{"formula": "beta-magnesium chloride", "sg": "P-3m1", "case": "2D sheet, 1-layer slab", "xc": "LDA", "ionisation energy [eV]": 8.40}
{"formula": "Ge₂Sc₂Se₅", "sg": "P-3m1", "case": "2D sheet, 1-layer slab", "xc": "rev-vdW-DF2", "ionisation energy [eV]": 6.03}
{"formula": "aluminum antimonide (AlSb)", "case": "(110) surface plane, 6.5 Å slab", "xc": "LAK", "ionisation energy [eV]": 4.97, "lab value": "ionisation energy = 5.15 eV (single crystal, (110) face, photoelectric threshold)"}
{"formula": "In₄SSeTe₂", "sg": "Cm", "case": "2D sheet, 1-layer slab", "xc": "PBEsol+D3", "remark": "doubtful", "ionisation energy [eV]": 5.05}
{"formula": "orthorhombic MgSiN2", "sg": "Pna21", "case": "(010) surface, 16.2 Å film", "xc": "PBE", "ionisation energy [eV]": 5.48}
{"formula": "tetragonal tin monoxide", "case": "2D sheet, 3 monolayers", "xc": "optB88-vdW", "ionisation energy [eV]": 4.41, "lab value": "SnO (P4/nmm): ionisation energy = 4.65 eV (film, p-type, measured in air, photoelectron spectroscopy in air)"}
{"formula": "GeN₂OSi", "case": "(100)-oriented film, slab thickness of about 10 Å, indexed in the ordered cell, N atoms nearest the surface replaced with As", "xc": "PBEsol", "ionisation energy [eV]": 5.32}
{"formula": "ClHf₂I₃P₄Zr₂", "case": "2D sheet", "xc": "WC", "remark": "doubtful", "ionisation energy [eV]": 5.43}
{"formula": "AgAl₂CuO₄ (11-20) surface", "sg": "P-6m2", "case": "7.3 Å slab", "xc": "PBE", "ionisation energy [eV]": 4.63}
{"formula": "zirconia (ZrO₂)", "sg": "P4₂/nmc", "case": "(100) surface plane, 5.4 Å slab", "xc": "PBE", "ionisation energy [eV]": 4.93}
{"formula": "tetragonal lead(II) oxide", "case": "2D sheet, 4 monolayers", "xc": "rev-vdW-DF2", "ionisation energy [eV]": 4.38}
{"formula": "zincblende cadmium selenide (110) surface", "case": "12.9 Å slab", "xc": "HSE06", "ionisation energy [eV]": 6.24, "lab value": "CdSe (phase not stated): ionisation energy = 6.62 eV (single crystal, (110) face, 1x1 surface)"}
{"formula": "GeSiO4", "sg": "P21/c", "case": "(010) surface, 6.6 Å film", "xc": "HSE06@PBE", "ionisation energy [eV]": 9.86}
{"formula": "antimony selenide (Sb₂Se₃)", "sg": "Pnma", "case": "2D sheet, 1-layer slab", "xc": "LDA", "ionisation energy [eV]": 5.40, "lab value": "Sb2Se3 (orthorhombic, Pbnm setting, Pnma): ionisation energy = 5.13 eV ((100) face, XPS valence band edge and secondary electron cut-off)"}
{"formula": "diamond cubic Si", "sg": "Fd-3m", "case": "(110) surface, 11.5 Å film, hydrogen-capped", "xc": "HSE06", "ionisation energy [eV]": 5.10}
{"formula": "ordered Cd₀.₅Zn₀.₅Te (11-20) surface", "sg": "R3m", "case": "4.4 Å slab", "xc": "PBEsol", "ionisation energy [eV]": 5.40}
{"formula": "ZrTiO4", "sg": "P21", "case": "(001) surface, 5.1 Å film", "xc": "PBE", "ionisation energy [eV]": 4.50}
{"formula": "copper indium telluride (CuInTe₂)", "sg": "P-4m2", "case": "2D sheet, 3 monolayers", "xc": "PBE+D3(BJ)", "ionisation energy [eV]": 4.32}
{"formula": "Bi₂SeTe₂", "sg": "R-3m", "case": "2D sheet, 2 monolayers", "xc": "r²SCAN+D3(BJ)", "ionisation energy [eV]": 5.22}
{"formula": "HfO₆Sr₂Ti (100) surface", "sg": "I4/m", "case": "8.5 Å slab", "xc": "PBE", "ionisation energy [eV]": 6.02}
{"formula": "ilmenite-type MgSnO3", "sg": "R-3", "case": "(11-20) surface, 8.0 Å film", "xc": "PBE", "ionisation energy [eV]": 6.74}
{"formula": "ordered Ga₀.₆In₀.₄Sb (11-20) surface", "sg": "R3m", "case": "4.4 Å slab", "xc": "PBEsol", "ionisation energy [eV]": 4.84}
{"formula": "Li2GeWO6", "sg": "R-3", "case": "(11-20) surface, 7.6 Å film", "xc": "revPBE", "ionisation energy [eV]": 7.08}
{"formula": "MgZn3O4", "sg": "Cm", "case": "(010) surface, 4.9 Å film", "xc": "r²SCAN", "ionisation energy [eV]": 5.96}